Computed values

## Mg2Co2Nb2O9 (P-3c1)
r2SCAN results
largest spin moment on one atom: 2.680 μB

## GeSnS2Se2, 2D slab
PBEsol results
remark: without LO-TO splitting
top optical phonon: 346 cm-1

## orthorhombic copper germanium selenide (Imm2), -0.5% isotropic strain within the (001) plane
PBEsol results
density of states within about 0.2 eV of the Fermi level: 0.148 states/eV per atom
energy relative to the unstrained cell: 0.365 meV/atom

## rhombohedral ScInN2 (R-3m), +4.5% uniaxial deformation along [1-100], cell otherwise fixed
r2SCAN results
remark: doubtful: it includes the strain energy of another functional's geometry
energy relative to the unstrained cell: 42.55 meV/atom

## As4S3Te3 (R3m)
MACE-MPA-0+D3(BJ) (machine-learned potential) results
lowest optical phonon at the zone centre (negative if imaginary): 13.64 cm⁻¹

## trigonal Sr2In2AlPb (P3m1), +3.6% uniaxial deformation along [1-100]
LDA results
density of states within about 0.2 eV of the Fermi level: 0.450 states/eV per atom
energy relative to the unstrained cell: 4.489 meV/atom
uniaxial stress, positive in tension: 0.894 GPa

## monoclinic silver metaniobate (C2/m)
WC results
calculated band gap: 1.61 eV
lab value: AgNbO3 (perovskite): band gap = 2.8 eV

## orthorhombic Nb2AsP (Imm2), +1% isotropic strain within the (001) plane
PBE results
volume: 17.0 Å³/atom

## rhombohedral BiSbSTe2 (R3m)
PET-MAD-S 1.6+D3(BJ) (machine-learned potential) results
energy of formation: -0.23 eV/atom

## monoclinic HfTiSe4 (P2_1/m)
r2SCAN results
mean electron mass: 0.44 m_e

## A-type Y2O3 (P-3m1)
PBEsol results
volume: 13.3 Å³/atom
lab value: Y2O3 (Ia-3): volume = 14.91 Å³/atom (diffraction)

## InCuAl2O4 (P-6m2), on the lattice of InCuGa2O4
LDA results
lowest optical phonon at the zone centre (negative if imaginary): 62.28 cm⁻¹

## cubic Pb2HfTiO6 (Fm-3m)
PBE results
remark: doubtful
mean electron mass: 0.81 m_e

## orthorhombic ZrVSi2 (Pmmm)
PBE results
volume: 15.6 Å³/atom

## W2Co (Fmmm)
PET-OMat-S (machine-learned potential) results
volume: 14.2 Å³/atom

## monoclinic Sn5Sb (Cm), shear strain of +3.38% between the [010] and [100] directions
PBE results
density of states within about 0.2 eV of the Fermi level: 0.521 states/eV per atom
energy relative to the unstrained cell: 2.084 meV/atom
shear stress: 0.610 GPa

## HfZrSn2Se8, 2D slab
LDA results
hole mass (harmonic mean over directions): 0.257 m_e

## cubic Al2Au (Fm-3m), keeping the Al2Cu lattice
PBE results
bulk modulus: 190 GPa

## HfSSe, sheet, -1% biaxial strain in its plane
PBEsol results
calculated band gap: 0.50 eV

## orthorhombic InGaAl4P6 (C222), +1.5% uniaxial deformation along [010]
PBEsol results
volume: 21.2 Å³/atom

## orthorhombic SnSi4C5 (Imm2), (001) biaxial strain, ε_∥ = -4.5%, ε_⊥ = 0
PET-OMAD-S (machine-learned potential) results
energy relative to the unstrained cell: 72.22 meV/atom
mean in-plane stress, positive in tension: -25.07 GPa

## tetragonal titanium(IV) oxide (P4_2/nmc), keeping the HfO2 lattice
GW (G₀W₀@PBE) results
calculated smallest direct gap: 3.235 eV
lab value: unstrained TiO2 (anatase, I41/amd): smallest direct gap = 3.5 eV

## tetragonal Hf3ZrS8 (P-4m2)
vdW-DF-C09 results
mean electron mass: 0.47 m_e

## MgZnSi2N4 (P21)
PBE results
lattice constant a: 5.290 Å
lattice constant b: 5.059 Å
lattice constant c: 6.397 Å
density: 3.916 g/cm³
mean distance to the nearest neighbour: 1.832 Å
β of the conventional cell: 90.01 °